{"formula": "wolframite-type indium vanadate", "case": "+2% equibiaxial strain in (100)", "xc": "optB88-vdW", "hole mass (harmonic mean over directions) [m_e]": 1.144}
{"formula": "Sc-Ag-Hg-In compound Sc4AgHg2In", "sg": "R-3m", "xc": "r²SCAN", "energy of formation [eV/atom]": -0.46}
{"formula": "barium stannate", "sg": "R-3", "case": "at a pressure of 15 GPa", "xc": "r²SCAN", "calculated smallest direct gap [eV]": 4.119, "experiment": "BaSnO3 (cubic perovskite, Pm-3m) at ambient pressure: smallest direct gap 3.1 eV (single crystal, optical transmission)"}
{"formula": "Tl2ZnF4 (thallium zinc fluoride)", "sg": "I4/mmm", "case": "-2% equibiaxial strain in (001)", "xc": "PBEsol", "median energy of the optical transitions [eV]": 7.011, "energy relative to the unstrained cell [meV/atom]": 4.208, "mean in-plane stress, positive in tension [GPa]": -1.831}
{"formula": "LaGaAsBi", "sg": "C2221", "xc": "v2-sregTM", "density of states within about 0.2 eV of the Fermi level [states/eV per atom]": 0.077}
{"formula": "TlGaCl6 (thallium gallium chloride)", "sg": "C2", "xc": "rev-vdW-DF2", "median energy of the optical transitions [eV]": 7.258}
{"formula": "Sn4SiC3", "sg": "R3m", "xc": "HSE06", "calculated band gap [eV]": 0.00}
{"formula": "Co-Pt-Ru-Al compound CoPtRu2Al4", "sg": "P4mm", "xc": "r²SCAN", "density of states within about 0.2 eV of the Fermi level [states/eV per atom]": 0.467, "shear modulus (Hill average) [GPa]": 108.3, "Young's modulus (Hill average) [GPa]": 277.0, "elastic constant C11 [GPa]": 312.1, "elastic constant C12 [GPa]": 165.0, "elastic constant C13 [GPa]": 139.6}
{"formula": "Ni-In compound Ni2In", "sg": "Cmcm", "case": "uniaxial strain ∥ [100]: -1.5%", "xc": "PBEsol", "volume [Å³/atom]": 13.3, "experiment": "unstrained Ni2In (P63/mmc): volume 12.97 Å³/atom (diffraction)"}
{"formula": "LaCuF6 (lanthanum copper fluoride)", "sg": "R-3m", "case": "cell parameters taken from AcCuF6", "xc": "r2SCANh", "largest spin moment on one atom [μB]": 1.206}
{"formula": "magnesium boron nitride", "sg": "P4/mmm", "case": "-1% equibiaxial strain in (001)", "xc": "HSE12s", "calculated smallest direct gap [eV]": 1.729, "median energy of the optical transitions [eV]": 9.393}
{"formula": "Ag-Cu-Bi compound AgCuBi", "sg": "I4/mmm", "xc": "PET-MAD-S 1.6 (machine-learned potential)", "energy of formation [eV/atom]": 0.13}
{"formula": "Mn2MoN (manganese molybdenum nitride)", "sg": "R-3m", "xc": "N12", "remark": "not the ground state", "energy of formation [eV/atom]": -0.09}
{"formula": "CaZn2O3", "sg": "Immm", "xc": "PBEsol", "lowest optical phonon at the zone centre (negative if imaginary) [cm⁻¹]": -123.9, "mean electronic relative permittivity": 4.702, "long-wavelength refractive index (mean over directions)": 2.168}
{"formula": "copper(I) dicyanamide", "sg": "Pnma", "xc": "PET-OMat-S (machine-learned potential)", "remark": "doubtful: it relaxed to a cell whose proportions differ from the given one's by over 8%", "energy of formation [eV/atom]": 0.23}
{"formula": "W-Ni compound WNi7", "sg": "P-6m2", "case": "uniaxial strain ∥ [1-100]: -3%", "xc": "PET-OMat-S (machine-learned potential)", "energy relative to the unstrained cell [meV/atom]": 8.389, "uniaxial stress, positive in tension [GPa]": -7.843}